Computed values

Within hybrid DFT (HSE06), SrB2O4 (Pbcn) is found to have a volume of 12.4 Å3/atom. Measurements on it find a volume of 12.26 Å³/atom (293 K, diffraction).
Within HSE06+D3, C (Immm) is found to have a volume of 10.3 Å3/atom. In the lab, it shows a volume of 10.30 Å³/atom (diffraction).
MoVBi3SiO12 (P1, #1) was studied in DFT (r2SCAN), where its ΔHf equals -2.04 eV per atom.
SrCaSiO4 (Pnma) was studied in DFT (r2SCAN), where its theoretical band gap equals 4.17 eV.
MoAs2S (P-1, #2) was studied in DFT (r2SCAN), where its G-modulus equals 38 GPa and its Young modulus equals 96 GPa.
the Zr3C2Sb2(0001) surface (R-3m, #166) was studied in DFT (r2SCAN) (remark: on (0001), next to Sb), where its kinetic barrier to dissociative adsorption of H2O gas with the r2SCAN meta-GGA equals 2.23 eV, its Ea(H2O* dissociation, r2SCAN) equals 2.33 eV, its DFT-r2SCAN transition-state energy for bond cleavage in H2O equals 2.23 eV and its r2SCAN final-state (FS) energy of H2O split into neighbouring adsorbates equals 2.22 eV.
Pr2SiO4Te (Pbcm, #57) was studied in DFT (r2SCAN), where its ΔHf equals -3.15 eV per atom.
Within DFT (r2SCAN), TiAl2Li2Si3O12 (P1, #1) is found to have a ρ of 3.17 g/cc, an energy relative to competing phases of 37 meV/atom and a cohesive energy of the solid of 6.20 eV per atom.